DFT results

Calculations on tetragonal Co₈Pt [I4/mmm] (+1% [110] uniaxial strain, lateral dimensions fixed) with DFT-PBEsol yield a total magnetic moment per atom of 1.5 μB per atom.
Calculations on orthorhombic As₄Ba₃Bi [Immm] with DFT-HSE06 yield a VRH shear modulus G of 20.42 GPa, an E_VRH of 52.47 GPa, a Poisson's ratio νH in the Hill approximation of 0.285, a longitudinal wave velocity of the polycrystalline aggregate of 3.461 km s⁻¹, a transverse sound velocity vt of the polycrystalline aggregate of 1.897 km s⁻¹ and an elastic Debye temperature θD of 195.0 K.
Calculations on rhombohedral MgSe₄TeZn₄ [R3m] with DFT-r2SCAN yield a directional harmonic mean hole mass ⟨1/mh*⟩⁻¹ of 0.454 m₀.
With DFT (LDA), we obtain for TiSnPtTe6 [Cm] (-1.2% biaxial strain in the (010) plane) a DOS within ~0.2 eV of EF of 0.342 states/eV per atom.
Calculations on 4H-S₂Sn (at a pressure of 6 GPa) with r2SCAN+D3(BJ) yield a ΔV/V0 of -11.76 %.
Calculations on tetragonal Ir₄Mg₂Si₄Sr [I4̄2m] (-3% [100] uniaxial strain, lateral dimensions fixed) with vdW-DF-cx yield a calculated bandgap of 0.0 eV.
With MS2, we obtain for LaZrNbO6 [P-31c] (remark: doubtful) a directional harmonic mean hole mass ⟨1/mh*⟩⁻¹ of 1.875 m₀.
With DFT-PBEsol, we obtain for tetragonal Ba₂Ge₂O₇Pb [I4/mmm] (at a pressure of 10 GPa) an average volume per atom of 12 Å³ per atom.
Calculations on trigonal Bi₂CN₂O₂ [P3̄m1] with DFT-r2SCAN yield a second-order elastic constant C13 of 88.92 GPa, a second-order elastic constant C33 of 173.9 GPa, a second-order elastic constant C44 of 16.36 GPa, a Poisson's ratio νH in the Hill approximation of 0.390, a longitudinal wave velocity of the polycrystalline aggregate of 4.330 km s⁻¹ and a transverse sound velocity vt of the polycrystalline aggregate of 1.841 km s⁻¹.
With PET-OMAD-S (machine-learned potential), we obtain for rhombohedral CdPb₃Se₄ [R3̄m] a VRH shear modulus G of 20.18 GPa, an E_VRH of 53.69 GPa, a second-order elastic constant C11 of 75.58 GPa, a second-order elastic constant C12 of 38.26 GPa, a second-order elastic constant C13 of 43.51 GPa and a second-order elastic constant C33 of 72.07 GPa.
With PET-MAD-S 1.6 (machine-learned potential), we obtain for In3Ga2PSb4 [Imm2] a minimum optical phonon frequency ω_min at the Γ point (imaginary modes negative) of 35.64 cm-1.
With DFT-PBEsol, we obtain for cubic F₆MoNaTl₂ [Fm3̄m] an average volume per atom of 16 Å³ per atom. In experiments on it, the volume is 16.17 Å³/atom (diffraction).
With r2SCAN+rVV10, we obtain for trigonal GeMn₂Rh₃ [P3̄m1] (at a pressure of 6 GPa) a total magnetic moment per atom of 1.5 μB per atom.
With PET-OMat-S (machine-learned potential), we obtain for CoPt2Cu2Al [Fmm2] (at 3 GPa) an average volume per atom of 14 Å³ per atom.
Calculations on NbS [P-6m2] (+0.75% biaxial strain in the (0001) plane) with PBEsol+DMFT yield a maximum PM-phase persistent d-shell moment of 0.127 Bohr magnetons, a maximum short-time (τ = 0) d-shell moment of 1.720 Bohr magnetons and a quasiparticle mass renormalisation of 1.120.
With DFT-r2SCAN, we obtain for cubic F₆MgV [Fm3̄m] a mass per unit volume of 2.846 g/cm3, a mean NN distance of 1.859 Å, a unit cell dimension a of 7.615 Å and a ⟨dNN⟩ (V site, 6-fold coordination) of 1.844 Å.
Calculations on rocksalt BaS [Fm3̄m] (+2.4% (111) biaxial strain) with TASK yield a calculated Eg (direct) of 3.681 eV. In experiments on unstrained BaS (NaCl structure, Fm-3m), the smallest direct gap is 3.94 eV (2 K, at X).
With r2SCAN+rVV10, we obtain for trigonal Pt₄SSe₉Ti [P3m1] a formation enthalpy of -0.6 eV/atom.
Calculations on trigonal MoS₆SnV [P3m1] (at a pressure of 4 GPa) with DFT (LDA) yield a DOS within ~0.2 eV of EF of 0.488 states/eV per atom and a maximum site-projected spin moment of 0.000 Bohr magnetons.
Calculations on rhombohedral S₆SnTiZr [R3̄] (R3̄-type order, 100% pairs of dissimilar atoms) with vdW-DF yield a calculated bandgap of 0.3 eV.
Calculations on tetragonal Cu₄Sn₂Sr [I4/mcm] (+1.2% (001) biaxial strain) with DFT-PBEsol (remark: doubtful) yield an elastic strain energy of 2.204 meV per atom.
With DFT-r2SCAN, we obtain for hexagonal BCo₂ [P6₃/mmc] a second-order elastic constant C13 of 174.2 GPa, a second-order elastic constant C33 of 454.7 GPa, a second-order elastic constant C44 of 147.5 GPa, a maximum site-projected spin moment of 1.384 Bohr magnetons, a Poisson's ratio νH in the Hill approximation of 0.289 and a longitudinal wave velocity of the polycrystalline aggregate of 7.068 km s⁻¹. When BCo2 (tetragonal CuAl2-type, I4/mcm) is measured, the ordered moment is 0.8 μB (for Co).
With DFT-PBEsol, we obtain for trigonal Al₂Co₈MoTi [P3m1] a DOS within ~0.4 eV of EF of 1.302 states/eV per atom, a spin polarization around the Fermi energy of -8.01 %, a VRH shear modulus G of 88.54 GPa, an E_VRH of 235.1 GPa, a second-order elastic constant C11 of 386.3 GPa and a second-order elastic constant C12 of 166.3 GPa.
Calculations on TlYbS2 [P63/mmc] with DFT-HSE06 yield a mass per unit volume of 7.282 g/cm3, a mean NN distance of 2.832 Å, a unit cell dimension a of 3.929 Å, a length of lattice vector c of 15.06 Å and a ⟨dNN⟩ (Tl site, 6-fold coordination) of 3.235 Å. In experiments on it, a = 3.945, c = 15.277 Å (hexagonal beta-RbScO2 type, single crystal, 273 K, single-crystal X-ray diffraction).